First-principles data

As measured, unstrained NiLa2O4 (P42/ncm) has an ordered moment of 1.7 μB (for Ni, roughly). We ran DFT (PBEsol) on orthorhombic NiLa2O4 in Fmmm, #69 (strained +6.75% in shear between [001] and [110]) and found that its maximum local spin moment is 1.154 Bohr magnetons, its elastic strain energy is 12.90 meV/atom and its stress in shear is 4.709 GPa.